| formula | symmetry | case | method | remark | result | measured |
|---|---|---|---|---|---|---|
| Co2HfWO8 | Amm2 | - | PBEsol | not the ground state; doubtful: it includes the strain energy of another functional's geometry | formation energy -1.70 eV per atom | - |
| TiWO$_5$ | I4mm | - | PW91 | - | volume 17.7 Å³ per atom | - |
| 2H-SiC | - | - | PBE | doubtful: it includes the strain energy of another functional's geometry | energy relative to the P3m1 structure 3.20 meV/atom | - |
| MgCd2HgSe4 | Cm | - | PBEsol | - | mean electron effective mass 0.06 electron masses | - |
| TaVSe$_5$ | Pm | 3 GPa | PBEsol | - | calculated band gap 0.00 eV | - |
| ordered Mg$_{0.5}$Zn$_{0.5}$O | P3m1 | - | vdW-DF-cx | - | calculated smallest direct gap 1.836 eV | Mg0.5Zn0.5O (alloy, P63mc): band gap 4.5 eV (film) |
| MgMnO$_3$ | I4/mcm | - | PBEsol | - | density 4.511 g/cm³; mean distance to the nearest neighbour 1.913 Å; lattice constant a 5.100 Å; lattice constant c 7.203 Å; mean distance from the Mg site to its 12 nearest neighbours 2.572 Å | - |
| MnFeTiO$_5$ | Cm | - | PET-OMat-S (machine-learned potential) | - | bulk modulus 149 GPa | - |